crystal, symmetry, case, experiment, functional, remark, computed minimum vertical band gap [eV]
orthorhombic F2HP, "P2_12_12_1, orthorhombic", -0.75% biaxial strain in the (001) plane, -, HSE06@PBE, -, 4.202
InSe, -, sheet, -, HSE06@PBE, -, 2.499
GeSi3O8, C2/m, -, -, DFT-HSE06, -, 6.104
trigonal ClNZn2, "P3m1, trigonal", +2% biaxial strain in the (0001) plane, unstrained ClNZn2 (Pna21): band gap = 3.21 eV, DFT-HSE06, -, 1.161
monoclinic AsAu2BiO8, "C2, monoclinic", -, -, GLLB-SC, -, 2.636
rock-salt ClCu, -, -, ClCu (F-43m): band gap = 3.4 eV (4 K), PBE+U, -, 3.442
SSe3SnZr, -, "two-dimensional (2D) nanosheet, +3.6% uniaxial strain along a shortest lattice vector", -, HSE03, doubtful: the gap is so narrow that the bands may be crossed or inverted, 0.607
tetragonal Ge2HfO8Zr, "I-4, tetragonal", "+1.6% biaxial strain in the (001) plane, other dimensions held", -, HSE06@PBE, -, 5.610
monoclinic GeSi3, "Cm, monoclinic", "+2% uniaxial strain along [001], other dimensions held", -, PBE0, -, 1.655
orthorhombic O4SiSn, "Cmmm, orthorhombic", +2.25% shear strain between [100] and [010], -, MS2, -, 2.565
trigonal CdS2Zn, "P3m1, trigonal", -3% biaxial strain in the (0001) plane, -, PBE+D3(BJ), -, 1.153
orthorhombic CaCl2, "Pnnm, orthorhombic", -2.4% biaxial strain in the (010) plane, "unstrained CaCl2 (Pnnm): band gap = 10.5 eV (single crystal, XPS and quantum yield)", DFT-r2SCAN, -, 5.984
orthorhombic GeS, Pnma, +1% biaxial strain in the (100) plane, "unstrained GeS (Pnma): smallest direct gap = 1.59 eV (single crystal, 295 K, photoreflectance)", DFT-PBEsol, -, 1.298
orthorhombic GeO8Si2Sn, "Cmmm, orthorhombic", at 5 GPa, -, HSE06@PBE, -, 4.739
rhombohedral AlLuO3, "R3c, rhombohedral", -, -, HSE06@PBE, -, 6.980
HfZrO4, Pmmn, +1.6% biaxial strain in the (001) plane, -, DFT-PBE, -, 4.001